DFT results

Sr2ZnO3 [Immm] | GW (G₀W₀@r2SCAN) | calculated smallest direct gap: 4.040 eV
anatase TiO2, +1.6% strain along [001], no Poisson relaxation | PBEsol | calculated smallest direct gap: 2.443 eV; vs experimental value: unstrained TiO2 (anatase, I41/amd): smallest direct gap = 3.98 eV (experiment quoted from earlier work)
rhombohedral SrHfO3 [R-3], (0001) plane strained biaxially by +1% | HSE06 | calculated smallest direct gap: 6.114 eV; vs experimental value: SrHfO3 (Pnma): band gap = 6.1 eV (film, spectroscopic ellipsometry)
tetragonal NaLiAg2HfS4 [P-42m], (001) plane strained biaxially by +2% | GW (G₀W₀@r2SCAN) | calculated smallest direct gap: 3.807 eV
monoclinic Bi2Br4ICl [Cm] | r2SCAN+D3(BJ) | calculated smallest direct gap: 3.036 eV
zinc blende CdS, under +1.5% shear between [110] and [001] | HSE06 | calculated smallest direct gap: 2.096 eV; vs experimental value: unstrained CdS (zincblende, F-43m): band gap = 2.4 eV (300 K, direct)
tetragonal Cu2AlBS4 [I-4] | MGGAC | calculated smallest direct gap: 2.328 eV
monoclinic CaGa2S2Te2 [C2] | AK13 | calculated smallest direct gap: 3.396 eV
orthorhombic ordered Mg0.875Cd0.125O [Pmmm] | revTPSS | calculated smallest direct gap: 3.540 eV
monoclinic Rb2Li2PtO4 [C2/m], with the lattice vectors of K2Li2PtO4 | LDA | calculated smallest direct gap: 1.298 eV
frankdicksonite (BaF2) | GW (G₀W₀@r2SCAN) | calculated smallest direct gap: 9.949 eV; vs experimental value: smallest direct gap = 11.0 eV (fluorite, single crystal, Γ15-Γ1 interband transition, above exciton peak, reflection spectra)
monoclinic B4N3P [Cm], (001) plane strained biaxially by -1% | PBEsol | calculated smallest direct gap: 0.664 eV